GeSe$_{2}$ (space group P3$_{1}$21, #152)
functional: r²SCAN
remark: doubtful: the cell is unstable against strain in DFT
second-order elastic constant C$_{44}$: 16.78 GPa
Hill-averaged Poisson ratio: 0.295
longitudinal sound velocity v$_{l}$ (polycrystalline): 2.998 km s⁻¹
speed of sound (shear waves, polycrystal): 1.617 km s⁻¹
Debye characteristic temperature from elastic data: 178.3 K

Sc$_{4}$ZnC$_{2}$Pb (space group P$\bar{6}$m2, #187)
functional: PET-OMAD-S (machine-learned potential)
second-order elastic constant C$_{44}$: 28.83 GPa
Hill-averaged Poisson ratio: 0.275
longitudinal sound velocity v$_{l}$ (polycrystalline): 4.821 km s⁻¹
speed of sound (shear waves, polycrystal): 2.688 km s⁻¹
Debye characteristic temperature from elastic data: 343.1 K

Pt4Cu3Al (space group I4/mmm)
functional: PET-OMAD-S (machine-learned potential)
second-order elastic constant C$_{44}$: 96.63 GPa
Hill-averaged Poisson ratio: 0.342
longitudinal sound velocity v$_{l}$ (polycrystalline): 4.351 km s⁻¹
speed of sound (shear waves, polycrystal): 2.133 km s⁻¹
Debye characteristic temperature from elastic data: 300.3 K

RbAgSiF6 (space group P312)
functional: SevenNet-0+D3(BJ) (machine-learned potential)
second-order elastic constant C$_{44}$: 11.71 GPa
Hill-averaged Poisson ratio: 0.382
longitudinal sound velocity v$_{l}$ (polycrystalline): 2.924 km s⁻¹
speed of sound (shear waves, polycrystal): 1.276 km s⁻¹
Debye characteristic temperature from elastic data: 166.2 K

ZnBeSeTe (space group P3m1, #156)
functional: SevenNet-l3i5 (machine-learned potential)
second-order elastic constant C$_{44}$: 22.25 GPa
Hill-averaged Poisson ratio: 0.317
longitudinal sound velocity v$_{l}$ (polycrystalline): 4.032 km s⁻¹
speed of sound (shear waves, polycrystal): 2.089 km s⁻¹
Debye characteristic temperature from elastic data: 243.1 K

MgHgPb$_{2}$As$_{4}$ (space group I$\bar{4}$, #82)
functional: GGA-PBEsol
second-order elastic constant C$_{44}$: 24.11 GPa
Hill-averaged Poisson ratio: 0.337
longitudinal sound velocity v$_{l}$ (polycrystalline): 3.265 km s⁻¹
speed of sound (shear waves, polycrystal): 1.621 km s⁻¹
Debye characteristic temperature from elastic data: 175.5 K

Sr$_{3}$RuO$_{6}$ (space group R$\bar{3}$, #148)
functional: SevenNet-l3i5 (machine-learned potential)
second-order elastic constant C$_{44}$: 24.45 GPa
Hill-averaged Poisson ratio: 0.351
longitudinal sound velocity v$_{l}$ (polycrystalline): 5.242 km s⁻¹
speed of sound (shear waves, polycrystal): 2.509 km s⁻¹
Debye characteristic temperature from elastic data: 331.5 K

Mn$_{4}$Co$_{3}$Ni (space group I4/mmm, #139)
functional: GGA-PBEsol
second-order elastic constant C$_{44}$: 128.6 GPa
Hill-averaged Poisson ratio: 0.279
longitudinal sound velocity v$_{l}$ (polycrystalline): 6.452 km s⁻¹
speed of sound (shear waves, polycrystal): 3.575 km s⁻¹
Debye characteristic temperature from elastic data: 528.0 K

MgSc$_{3}$Pt$_{2}$ (space group P4/mmm, #123)
functional: PET-OMat-S (machine-learned potential)
second-order elastic constant C$_{44}$: 48.97 GPa
Hill-averaged Poisson ratio: 0.302
longitudinal sound velocity v$_{l}$ (polycrystalline): 4.172 km s⁻¹
speed of sound (shear waves, polycrystal): 2.222 km s⁻¹
Debye characteristic temperature from elastic data: 274.6 K

Hf4TiS5Se5 (space group P3m1)
functional: SevenNet-0+D3(BJ) (machine-learned potential)
second-order elastic constant C$_{44}$: 13.59 GPa
Hill-averaged Poisson ratio: 0.262

RuPdAs (space group F$\bar{4}$3m, #216)
functional: HSE
second-order elastic constant C$_{44}$: 60.21 GPa
Hill-averaged Poisson ratio: 0.327
longitudinal sound velocity v$_{l}$ (polycrystalline): 5.567 km s⁻¹
speed of sound (shear waves, polycrystal): 2.822 km s⁻¹
Debye characteristic temperature from elastic data: 377.6 K

CoIn$_{2}$GeO$_{6}$ (space group R3, #146)
functional: CHGNet 0.3.0 (machine-learned potential)
second-order elastic constant C$_{44}$: 24.11 GPa
Hill-averaged Poisson ratio: 0.333
longitudinal sound velocity v$_{l}$ (polycrystalline): 4.421 km s⁻¹
speed of sound (shear waves, polycrystal): 2.215 km s⁻¹
Debye characteristic temperature from elastic data: 327.3 K

CaTlO$_{6}$I (space group P312, #149)
functional: MACE-MPA-0 (machine-learned potential)
second-order elastic constant C$_{44}$: 24.96 GPa
Hill-averaged Poisson ratio: 0.321
longitudinal sound velocity v$_{l}$ (polycrystalline): 4.391 km s⁻¹
speed of sound (shear waves, polycrystal): 2.254 km s⁻¹
Debye characteristic temperature from elastic data: 307.1 K

Bi$_{2}$SSe$_{2}$ (space group R3m, #160)
functional: SevenNet-l3i5+D3(BJ) (machine-learned potential)
second-order elastic constant C$_{44}$: 18.24 GPa
Hill-averaged Poisson ratio: 0.297

RhPtCuAl$_{6}$ (space group P4mm, #99)
functional: MACE-MPA-0 (machine-learned potential)
second-order elastic constant C$_{44}$: 46.97 GPa
Hill-averaged Poisson ratio: 0.316
longitudinal sound velocity v$_{l}$ (polycrystalline): 5.703 km s⁻¹
speed of sound (shear waves, polycrystal): 2.959 km s⁻¹
Debye characteristic temperature from elastic data: 383.5 K

wurtzite HgTe (space group P63mc)
functional: r2SCAN+rVV10
second-order elastic constant C$_{44}$: 10.42 GPa
Hill-averaged Poisson ratio: 0.365
longitudinal sound velocity v$_{l}$ (polycrystalline): 2.756 km s⁻¹
speed of sound (shear waves, polycrystal): 1.272 km s⁻¹
Debye characteristic temperature from elastic data: 130.4 K
experiment: HgTe (F-43m): Poisson's ratio = 0.344 (isotropic average of measured elastic constants), longitudinal speed of sound = 2.76 km/s (298 K); HgTe (zinc blende, F-43m): Debye temperature = 142 K (from elastic constants)

CdPb4Se5 (space group I4/mmm), on the lattice of CdSn4Se5
functional: GGA-PBEsol
second-order elastic constant C$_{44}$: 13.17 GPa
Hill-averaged Poisson ratio: 0.315
longitudinal sound velocity v$_{l}$ (polycrystalline): 3.600 km s⁻¹
speed of sound (shear waves, polycrystal): 1.872 km s⁻¹
Debye characteristic temperature from elastic data: 211.7 K

Cd2Be3S5 (space group I-4m2)
functional: MACE-MPA-0 (machine-learned potential)
second-order elastic constant C$_{44}$: 36.09 GPa
Hill-averaged Poisson ratio: 0.298
longitudinal sound velocity v$_{l}$ (polycrystalline): 5.478 km s⁻¹
speed of sound (shear waves, polycrystal): 2.936 km s⁻¹
Debye characteristic temperature from elastic data: 369.9 K

Mn$_{2}$Ru$_{3}$Zn (space group P$\bar{3}$m1, #164)
functional: PET-OMat-S (machine-learned potential)
second-order elastic constant C$_{44}$: 75.70 GPa
Hill-averaged Poisson ratio: 0.306
longitudinal sound velocity v$_{l}$ (polycrystalline): 5.598 km s⁻¹
speed of sound (shear waves, polycrystal): 2.960 km s⁻¹
Debye characteristic temperature from elastic data: 415.3 K

Cd2SbCl (space group R3m)
functional: GGA-PBEsol
second-order elastic constant C$_{44}$: 5.44 GPa
Hill-averaged Poisson ratio: 0.441
longitudinal sound velocity v$_{l}$ (polycrystalline): 2.597 km s⁻¹
speed of sound (shear waves, polycrystal): 0.845 km s⁻¹
Debye characteristic temperature from elastic data: 89.96 K

Hf3Sc3Ru4Ir2 (space group P4/mmm)
functional: SevenNet-l3i5 (machine-learned potential)
second-order elastic constant C$_{44}$: 42.76 GPa
Hill-averaged Poisson ratio: 0.383
longitudinal sound velocity v$_{l}$ (polycrystalline): 4.665 km s⁻¹
speed of sound (shear waves, polycrystal): 2.033 km s⁻¹
Debye characteristic temperature from elastic data: 266.5 K

Co$_{2}$Al$_{2}$Cu (space group R3m, #160)
functional: MACE-MPA-0 (machine-learned potential)
second-order elastic constant C$_{44}$: 52.66 GPa
Hill-averaged Poisson ratio: 0.320
longitudinal sound velocity v$_{l}$ (polycrystalline): 5.645 km s⁻¹
speed of sound (shear waves, polycrystal): 2.906 km s⁻¹
Debye characteristic temperature from elastic data: 420.4 K

BeCd$_{6}$Te$_{7}$ (space group R3, #146), using the BeHg$_{6}$Te$_{7}$ cell parameters
functional: PET-OMAD-S (machine-learned potential)
second-order elastic constant C$_{44}$: 13.44 GPa
Hill-averaged Poisson ratio: 0.333
longitudinal sound velocity v$_{l}$ (polycrystalline): 3.258 km s⁻¹
speed of sound (shear waves, polycrystal): 1.631 km s⁻¹
Debye characteristic temperature from elastic data: 171.0 K

RhPd$_{4}$Zn$_{5}$ (space group P4/mmm, #123)
functional: MACE-MPA-0 (machine-learned potential)
second-order elastic constant C$_{44}$: 79.56 GPa
Hill-averaged Poisson ratio: 0.365

CsLiIrCl$_{6}$ (space group P312, #149)
functional: MACE-MPA-0 (machine-learned potential)
second-order elastic constant C$_{44}$: 6.75 GPa
Hill-averaged Poisson ratio: 0.323
longitudinal sound velocity v$_{l}$ (polycrystalline): 2.637 km s⁻¹
speed of sound (shear waves, polycrystal): 1.347 km s⁻¹
Debye characteristic temperature from elastic data: 140.9 K

Ta$_{8}$Si (space group I4/mmm, #139)
functional: MACE-MPA-0 (machine-learned potential)
remark: doubtful: the cell is unstable against strain in DFT
second-order elastic constant C$_{44}$: 65.85 GPa
Hill-averaged Poisson ratio: 0.400

NiAl$_{5}$ (space group P$\bar{3}$m1, #164)
functional: EAM (force field)
second-order elastic constant C$_{44}$: 28.18 GPa
Hill-averaged Poisson ratio: 0.325
longitudinal sound velocity v$_{l}$ (polycrystalline): 5.861 km s⁻¹
speed of sound (shear waves, polycrystal): 2.986 km s⁻¹
Debye characteristic temperature from elastic data: 397.1 K

Cd$_{3}$MgS$_{2}$Te$_{2}$ (space group R3m, #160)
functional: MACE-MPA-0 (machine-learned potential)
second-order elastic constant C$_{44}$: 12.71 GPa
Hill-averaged Poisson ratio: 0.344
longitudinal sound velocity v$_{l}$ (polycrystalline): 3.626 km s⁻¹
speed of sound (shear waves, polycrystal): 1.768 km s⁻¹
Debye characteristic temperature from elastic data: 188.7 K

SrIr$_{3}$Ga$_{2}$ (space group P6/mmm, #191)
functional: PET-OMAD-S (machine-learned potential)
second-order elastic constant C$_{44}$: 82.91 GPa
Hill-averaged Poisson ratio: 0.295
longitudinal sound velocity v$_{l}$ (polycrystalline): 4.569 km s⁻¹
speed of sound (shear waves, polycrystal): 2.464 km s⁻¹
Debye characteristic temperature from elastic data: 316.2 K

RbInBiH (space group R3m)
functional: GGA-PBEsol
second-order elastic constant C$_{44}$: 9.29 GPa
Hill-averaged Poisson ratio: 0.272
longitudinal sound velocity v$_{l}$ (polycrystalline): 2.529 km s⁻¹
speed of sound (shear waves, polycrystal): 1.416 km s⁻¹
Debye characteristic temperature from elastic data: 148.9 K

LiCdBN$_{2}$ (space group I$\bar{4}$m2, #119), using the LiMgBN$_{2}$ cell parameters
functional: HSE
second-order elastic constant C$_{44}$: -20.81 GPa

Ti$_{5}$Mo$_{2}$ (space group I4/mmm, #139)
functional: SevenNet-l3i5 (machine-learned potential)
remark: doubtful: it relaxed to a cell whose proportions differ from the given one's by over 8%
second-order elastic constant C$_{44}$: 13.74 GPa
Hill-averaged Poisson ratio: 0.435
longitudinal sound velocity v$_{l}$ (polycrystalline): 5.097 km s⁻¹
speed of sound (shear waves, polycrystal): 1.728 km s⁻¹
Debye characteristic temperature from elastic data: 228.6 K